Simulation summary

| Formula | Symmetry | System | measured | Theory | Remark | Result |
|---|---|---|---|---|---|---|
| HfSiO4 | I41/amd | +2% biaxial strain in the (001) plane | unstrained HfSiO4 (I41/amd): highest zone-centre phonon 1022 cm⁻¹ (powder, Raman spectroscopy) | DFT-r2SCAN | without LO-TO splitting | highest phonon wavenumber at q = 0 (without LO–TO splitting) 1002 1/cm |
| GaBP2 | R3m | - | - | evGW@r2SCAN | - | calculated energy band gap 1.33 eV |
| PdPt | I4_1/amd | - | - | AM05 | - | mean atomic volume 14.6 Å^3/atom |
| MgSe (magnesium selenide) | R3m | -0.8% axial strain in the [1-100] direction | - | DFT-PBEsol | - | strain energy per atom 0.224 meV/atom; uniaxial tensile stress (negative in compression) -0.329 GPa |
| Ti2CSi | P6_3/mmc | (0001) plane strained biaxially by +0.5% | - | SCAN | - | mean atomic volume 12.9 Å^3/atom |
| Nb4GePN2 | P-6m2 | - | - | DFT-r2SCAN | - | mean atomic volume 13.8 Å^3/atom |
| Zn4S2SeTe | P3m1 | - | - | BEEF-vdW | - | G_Hill 25.82 GPa; VRH Young's modulus 66.70 GPa; single-crystal elastic constant C11 89.44 GPa; single-crystal elastic constant C12 38.54 GPa; single-crystal elastic constant C13 29.13 GPa |
| GaCo2Y3 | P4/mmm | - | - | DFT-r2SCAN | doubtful | total magnetic moment per atom 0.24 μ_B/atom |